First-principles data

CuPt<sub>2</sub>Te<sub>6</sub> (P-31m, No. 162) by r2SCAN+D4 → atomic volume 24.5 Å3/atom
NiTe<sub>7</sub>Se<sub>8</sub>O<sub>32</sub> (P1, No. 1) by DFT (r2SCAN) → atomic volume 15.3 Å3/atom
AgCd<sub>2</sub>AlSe<sub>4</sub> (Pmn2<sub>1</sub>, No. 31) by HSE06+D3 → atomic volume 25.7 Å3/atom
RuB (P-6m2) by DFT (r2SCAN) → atomic volume 10.1 Å3/atom
ordered TiSn<sub>0.25</sub>Si<sub>1.75</sub> (P-1, No. 2) by DFT (r2SCAN) → atomic volume 15.1 Å3/atom
Ba2V3O9 (P21) by r2SCAN+U → atomic volume 14.9 Å3/atom; vs measured: volume 14.70 Å³/atom (diffraction)
Sc<sub>15</sub>In<sub>16</sub>GaO<sub>48</sub> (R3, No. 146) by r2SCANh → atomic volume 12.1 Å3/atom
Na2CuP (Cmcm) by DFT (r2SCAN) → atomic volume 19.4 Å3/atom; vs measured: volume 20.05 Å³/atom (diffraction)
Sr<sub>8</sub>Pt<sub>7</sub>ZrTe<sub>8</sub>O<sub>48</sub> (P312, No. 149) by r2SCANh → atomic volume 14.2 Å3/atom
Ga2SiTe (I-42d) by r2SCANh → atomic volume 25.7 Å3/atom
Cd<sub>12</sub>Zn<sub>4</sub>SeS<sub>15</sub> (R3m, No. 160) by r2SCANh → atomic volume 23.9 Å3/atom
Nd<sub>2</sub>BiO (P4/nmm, No. 129) by DFT (r2SCAN) → atomic volume 25.0 Å3/atom
Mg<sub>32</sub>Pt<sub>16</sub>GaSn<sub>15</sub> (Fmm2, No. 42) by DFT (r2SCAN) → atomic volume 19.4 Å3/atom
Pt2HgBi (P-6m2) by r2SCAN+rVV10 → atomic volume 21.2 Å3/atom
Rh2 Sn1 U1 (I4/mmm) by DFT (r2SCAN) → atomic volume 18.7 Å3/atom
MoTe<sub>2</sub> (P2<sub>1</sub>/m, No. 11) by r2SCAN+rVV10 → atomic volume 26.1 Å3/atom; vs measured: MoTe2 (P63/mmc): volume 24.96 Å³/atom (diffraction)
BaLa2F8 (C2/m) by r2SCAN+rVV10 → atomic volume 15.7 Å3/atom
LaMg<sub>6</sub>Ag<sub>4</sub> (P-6m2, No. 187) by DFT (r2SCAN) → atomic volume 21.5 Å3/atom
Ba3Zr2S7 (I4/mmm) by r2SCAN+rVV10 → atomic volume 26.6 Å3/atom; vs measured: volume 26.55 Å³/atom (295 K, diffraction)
Hf5N4 (I4/m), no spin by DFT (r2SCAN) → atomic volume 12.8 Å3/atom
Sc<sub>4</sub>C<sub>2</sub>Se (Cmcm, No. 63) by DFT (r2SCAN) → atomic volume 16.1 Å3/atom
Cr<sub>2</sub>Te<sub>4</sub>O<sub>11</sub> (P2<sub>1</sub>/c, No. 14) by r2SCAN+U → atomic volume 15.1 Å3/atom; vs measured: volume 14.93 Å³/atom (diffraction)
TiZn<sub>16</sub>Ge<sub>15</sub>As<sub>8</sub>P<sub>24</sub> (P1, No. 1) by r2SCANh → atomic volume 20.5 Å3/atom
MnTaNbO6 (P21212) by hybrid DFT (HSE06) → atomic volume 11.8 Å3/atom
KSrVO4 (P212121) by DFT (r2SCAN) → atomic volume 15.4 Å3/atom; vs measured: volume 15.72 Å³/atom (diffraction)
In<sub>7</sub>SnV<sub>8</sub>O<sub>28</sub> (C2, No. 5) by r2SCAN+U → atomic volume 13.4 Å3/atom
α-TeO2 (P41212) by HSEsol → atomic volume 14.4 Å3/atom; vs measured: volume 14.70 Å³/atom (diffraction)
La<sub>32</sub>ON<sub>31</sub> (Pm-3m, No. 221), NM calculation by DFT (r2SCAN) → atomic volume 18.6 Å3/atom
La16Bi15InO48 (R3) by B3LYP → atomic volume 18.1 Å3/atom
MgTiN2 (I-42d) by DFT (r2SCAN) → atomic volume 12.5 Å3/atom
AgGa2 (P4/mmm) by r2SCAN+rVV10 → atomic volume 17.6 Å3/atom
CaLa2In3 (P-3m1) by r2SCAN+rVV10 → atomic volume 29.7 Å3/atom